* trigonal MgSrAu2Zn2 (space group P-3m1): r²SCAN density 8.363 g/cm³, mean distance to the nearest neighbour 2.781 Å, lattice constant a 4.483 Å, lattice constant c 7.262 Å, mean distance from the Sr site to its 14 nearest neighbours 3.455 Å
* tetragonal LaLuNb2S8 (space group I-4): r²SCAN density 4.438 g/cm³, mean distance to the nearest neighbour 2.392 Å, lattice constant a 6.324 Å, lattice constant c 14.15 Å, mean distance from La to its 8 nearest neighbours 2.976 Å, mean distance from Lu to its 8 nearest neighbours 2.844 Å
* tetragonal Al3PAs2 (space group I4/mmm): r²SCAN density 4.149 g/cm³, mean distance to the nearest neighbour 2.548 Å, lattice constant a 3.667 Å, lattice constant c 15.58 Å, mean distance from the Al site to its 6 nearest neighbours 2.595 Å
* Hf2PbC (space group P63/mmc): r²SCAN density 13.33 g/cm³, mean distance to the nearest neighbour 2.495 Å, lattice constant a 3.370 Å, lattice constant c 14.59 Å, mean distance from the Pb site to its 12 nearest neighbours 3.251 Å [observed: a = 3.358 Å (powder)]
* cubic Sc3AlN4 (space group Pm-3m), [001] axis strained uniaxially by -0.75%: HSE density 4.234 g/cm³, mean distance to the nearest neighbour 2.189 Å, shortest distance from Al to its first shell of neighbours 2.189 Å, longest distance from Al to its first shell of neighbours 2.209 Å, mean transverse strain 0.178 %
* orthorhombic Nb4Ru (space group Fmmm): r²SCAN density 9.178 g/cm³, mean distance to the nearest neighbour 2.727 Å, lattice constant a 3.281 Å, lattice constant b 4.674 Å, lattice constant c 22.31 Å, mean distance from the Ru site to its 12 nearest neighbours 2.876 Å
* monoclinic SrSF (space group C2/m): HSE density 3.860 g/cm³, mean distance to the nearest neighbour 2.354 Å, lattice constant a 5.751 Å, lattice constant b 5.784 Å, lattice constant c 7.406 Å, β of the conventional cell 104.4 °
* tetragonal SrPdCuGe2 (space group I-4m2): r²SCAN density 6.965 g/cm³, mean distance to the nearest neighbour 2.670 Å, lattice constant a 4.344 Å, lattice constant c 10.18 Å, mean distance from the Pd site to its 4 nearest neighbours 2.503 Å
* PtAgCu3 (space group R3m): r²SCAN density 12.07 g/cm³, mean distance to the nearest neighbour 2.573 Å, lattice constant a 2.695 Å, lattice constant c 32.38 Å, mean distance from the Pt site to its 12 nearest neighbours 2.743 Å
* triclinic Sc3CuO6 (space group P-1): GGA-PBEsol density 4.556 g/cm³, mean distance to the nearest neighbour 1.951 Å, lattice constant a 3.256 Å, lattice constant b 5.129 Å, lattice constant c 6.577 Å, mean distance from the Sc site to its first shell of neighbours 2.151 Å
* orthorhombic HfTaPdSb3 (space group I212121): r²SCAN density 10.84 g/cm³, mean distance to the nearest neighbour 2.855 Å, lattice constant a 5.505 Å, lattice constant b 5.507 Å, lattice constant c 16.79 Å, mean distance from Ta to its 9 nearest neighbours 2.932 Å
* hexagonal Au5In (space group P-62m): r²SCAN density 16.87 g/cm³, mean distance to the nearest neighbour 2.935 Å, lattice constant a 5.092 Å, lattice constant c 4.822 Å, mean distance from the In site to its 12 nearest neighbours 2.943 Å
* monoclinic SnTiMoS5Se (space group Cm): r²SCAN+rVV10 density 4.482 g/cm³, mean distance to the nearest neighbour 2.448 Å, lattice constant a 13.15 Å, lattice constant b 3.429 Å, lattice constant c 8.581 Å, β of the conventional cell 106.1 °
* monoclinic AcInTe2 (space group P21/m): r²SCAN density 7.222 g/cm³, mean distance to the nearest neighbour 3.125 Å, lattice constant a 6.603 Å, lattice constant b 4.834 Å, lattice constant c 9.160 Å, β of the conventional cell 110.1 °
* monoclinic Ba5SrO2Se4 (space group C2/m): HSE density 5.047 g/cm³, mean distance to the nearest neighbour 2.916 Å, lattice constant a 22.82 Å, lattice constant b 4.258 Å, lattice constant c 8.012 Å, β of the conventional cell 108.4 °
* tetragonal NiTa (space group P4/nmm): r²SCAN density 13.96 g/cm³, mean distance to the nearest neighbour 2.571 Å, lattice constant a 3.141 Å, lattice constant c 5.780 Å, mean distance from the Ta site to its 10 nearest neighbours 2.762 Å
* monoclinic Mn5Ir (space group C2/m): GGA-PBEsol (remark: not the ground state) density 11.60 g/cm³, mean distance to the nearest neighbour 2.434 Å, lattice constant a 8.275 Å, lattice constant b 2.535 Å, lattice constant c 7.017 Å, β of the conventional cell 114.8 °
* rhombohedral Be3Zn2Te5 (space group R3m): r²SCAN density 5.282 g/cm³, mean distance to the nearest neighbour 2.496 Å, lattice constant a 4.132 Å, lattice constant c 50.76 Å, mean distance from the Te site to its 4 nearest neighbours 2.535 Å
* monoclinic Sn4AsBr5 (space group C2/m): HSE density 4.480 g/cm³, mean distance to the nearest neighbour 2.946 Å, lattice constant a 19.53 Å, lattice constant b 4.335 Å, lattice constant c 8.647 Å, β of the conventional cell 106.0 °
* triclinic SrAgIBr5 (space group P1): GGA-PBEsol density 4.105 g/cm³, mean distance to the nearest neighbour 2.634 Å, lattice constant a 4.739 Å, lattice constant b 7.682 Å, lattice constant c 8.059 Å, mean distance from Br to its nearest neighbour 2.549 Å
* BaY2S2Se2 (space group Cccm): r²SCAN density 3.965 g/cm³, mean distance to the nearest neighbour 2.741 Å, lattice constant a 7.310 Å, lattice constant b 11.45 Å, lattice constant c 10.75 Å, mean distance from the Y site to its 4 nearest neighbours 2.693 Å
* MnCoSi4 (space group P4/mmm): r²SCAN density 4.969 g/cm³, mean distance to the nearest neighbour 2.355 Å, lattice constant a 2.724 Å, lattice constant c 10.19 Å, mean distance from the Co site to its 8 nearest neighbours 2.376 Å
* Ca4Cd4Si3Ge (space group I4mm): r²SCAN density 4.549 g/cm³, mean distance to the nearest neighbour 2.897 Å, lattice constant a 6.194 Å, lattice constant c 14.59 Å, mean distance from Ge to its 9 nearest neighbours 3.011 Å, mean distance from Si to its 9 nearest neighbours 2.999 Å
* AlB2-type BaGa2 (space group P6/mmm): r²SCAN density 5.310 g/cm³, mean distance to the nearest neighbour 2.903 Å, lattice constant a 4.410 Å, lattice constant c 5.139 Å, mean distance from the Ga site to its 3 nearest neighbours 2.546 Å [observed: a = 4.432, c = 5.064 Å (AlB2 type)]